Computed values

crystal & symmetry & case & functional & result & experiment \\
\hline
YNi2Si2 & I4/mmm & - & DFT-PBEsol & density 5.988 g/cm³; mean distance to the nearest neighbour 2.428 Å; lattice constant a 3.925 Å; lattice constant c 9.450 Å; mean distance from the Y site to its 18 nearest neighbours 3.101 Å & a = 3.959, c = 9.55 Å (diffraction) \\
tetragonal Pd2 Ti1 & #139 & - & DFT-PBEsol & density 9.690 g/cm³; mean distance to the nearest neighbour 2.652 Å; lattice constant a 3.225 Å; lattice constant c 8.590 Å; mean distance from the Pd site to its 8 nearest neighbours 2.706 Å & a = 3.24, c = 8.48 Å (MoSi2 type) \\
orthorhombic As4 Ba1 Pd4 Sr1 & #65 & - & DFT-PBEsol & density 7.882 g/cm³; mean distance to the nearest neighbour 2.703 Å; lattice constant a 6.245 Å; lattice constant b 10.30 Å; lattice constant c 6.223 Å; mean distance from Sr to its 16 nearest neighbours 3.378 Å & - \\
CdZnS2 & P-4m2 & - & DFT-PBEsol & density 4.606 g/cm³; mean distance to the nearest neighbour 2.380 Å; lattice constant a 3.928 Å; lattice constant c 5.654 Å; mean distance from the S site to its 4 nearest neighbours 2.423 Å & - \\
cubic Na2S & - & (001)-plane biaxial strain: -1% & DFT-PBEsol & density 1.917 g/cm³; mean distance to the nearest neighbour 2.800 Å; shortest distance from S to its first shell of neighbours 2.800 Å; longest distance from S to its first shell of neighbours 2.800 Å; strain normal to the (001) plane 0.613 % & unstrained Na2S (cubic, Fm-3m): density = 1.856 g/cm³ (287 K) \\
face-centered cubic Ag & - & (001)-plane biaxial strain: -2% & DFT-PBEsol & density 10.87 g/cm³; mean distance to the nearest neighbour 2.809 Å; shortest distance from Ag to its first shell of neighbours 2.809 Å; longest distance from Ag to its first shell of neighbours 2.883 Å; strain normal to the (001) plane 3.107 % & unstrained Ag (Fm-3m): density = 10.51 g/cm³ (99.9% Ag) \\
hexagonal Li3Sb & - & - & DFT-PBEsol & density 3.071 g/cm³; mean distance to the nearest neighbour 2.681 Å; lattice constant a 4.644 Å; lattice constant c 8.256 Å; mean distance from Li to its 9 nearest neighbours 2.927 Å & density = 2.98 g/cm³ (α, X-ray density), a = 4.689, c = 8.328 Å \\
cubic ZrAl3 & - & - & DFT-PBEsol & density 4.232 g/cm³; mean distance to the nearest neighbour 2.880 Å; lattice constant a 4.073 Å; mean distance from the Al site to its 12 nearest neighbours 2.880 Å & a = 4.05 Å (L12 (Cu3Au type), metastable phase); ZrAl3 (tetragonal, I4/mmm): density = 4.1 g/cm³ \\